DFT results

Calculations on lead zirconium tin oxide (Pb$_{3}$Zr$_{2}$SnO$_{9}$) (space group P3m1, No. 156) with SevenNet-0+D3(BJ) (machine-learned potential) yield a bulk modulus B$_{0}$ of 125 GPa. When unstrained KNbO3 (R3m) is measured, the highest zone-centre phonon is 600 cm⁻¹ (A1(TO) frequency). Calculations on rhombohedral KNbO3 (space group R3m) (+0.5% uniaxial strain along [1-100]) with DFT (PBEsol) (remark: doubtful: the cells may differ in a second way, such as a distortion that only some of them made, so their differences needn't come from the stated change; without LO-TO splitting) yield a highest Γ-point phonon frequency of 570 cm⁻¹. Calculations on TaAuAl (space group P4/nmm) with DFT (PBEsol) (remark: without LO-TO splitting) yield a highest Γ-point phonon frequency of 267 cm⁻¹. As measured, LaAl3 (P63/mmc) has a formation enthalpy of -176 kJ/mol (powder, direct calorimetry). With mBEEF, we obtain for Ni3Sn-type lanthanum trialuminide (remark: doubtful: it includes the strain energy of another functional's geometry) a formation energy from the elements of -0.47 eV/atom. Calculations on BaZnOPo (space group P63mc) with r2SCAN+rVV10 yield a volume per atom of 26.7 Å^3/atom. Calculations on WRh intermetallic (space group P4/mmm, No. 123) with PET-OMAD-S (machine-learned potential) yield a bulk modulus B$_{0}$ of 274 GPa. Calculations on palladium indium germanide (Pd$_{3}$In$_{2}$Ge) (space group P6/mmm, No. 191) with MACE-MPA-0 (machine-learned potential) yield a formation energy from the elements of -0.35 eV/atom. Experiment gives Zn2GeO4 (R-3) a static permittivity of 7.02 (polycrystal, infrared dispersion analysis). Calculations on cubic spinel zinc germanate (space group Fd$\bar{3}$m, No. 227) with DFT (PBEsol) yield a static k value of 12.8.